DFT results

1. GaSb (gallium(III) antimonide), (110) surface, thickness t = 13.0 Å: DFT (LDA) computed direct band gap 0.743 eV; vs observed: bulk GaSb (zinc blende, F-43m): band gap = 0.81 eV (0 K, temperature-dependent photoluminescence)
2. TiNbO4 (I-4m2): RPBE density of states within about 0.2 eV of the Fermi energy 0.552 states/eV per atom, spin polarisation of the electronic states near the Fermi level 65.65 %, maximum atom-resolved spin moment 0.415 μB
3. monoclinic SnPb2Mg3Se6 (C2/m, No. 12), (010) surface, thickness t = 18.5 Å: revTPSS (remark: doubtful: it includes the strain energy of another functional's geometry) γ_surf 0.5 J/m2
4. Ti2SnGeO8 (P-1): MACE-MPA-0 (machine-learned potential) incompressibility 193 GPa
5. spinel cadmium aluminum selenide, neutral native cadmium interstitial, 28-atom simulation cell, with respect to the elemental phases: DFT (LDA) (remark: doubtful: it includes the strain energy of another functional's geometry) formation energy 1.9 eV
6. NaCl (common salt), (110) surface, thickness t = 15.8 Å: revPBE E_vac − E_VBM 6.2 eV; vs observed: NaCl (Fm-3m): ionisation energy = 8.54 eV (photoelectric threshold)
7. monoclinic ZrMo3Se3Te5 (Pm, No. 6), freestanding sheet, 2-layer stack: PBE+D3(BJ) (remark: doubtful) work function Φ 5.2 eV
8. orthorhombic ordered Ge0.5Si0.5O2 (C222_1, No. 20), (110) surface, thickness t = 15.0 Å: DFT-PBEsol E_vac − E_VBM 8.3 eV
9. monoclinic LuInTa2O8 (P2, No. 3): DFT-PBEsol (remark: doubtful) hole effective mass (harmonic mean over directions) 1.561 m₀
10. rhombohedral CoAl (cobalt monoaluminide) (R-3m, No. 166): DFT-PBEsol density of states within about 0.2 eV of the Fermi energy 0.921 states/eV per atom, average electron speed at the Fermi level 3.372 10⁵ m/s, spin polarisation of the electronic states near the Fermi level -28.75 %, maximum atom-resolved spin moment 0.657 μB
11. TaNb3N4 (Imm2), (100) surface, 7.4 Å film: DFT-PBE work function Φ 3.6 eV
12. Hf3S4Se2, freestanding sheet: DFT-PBE E_vac − E_CBM 5.0 eV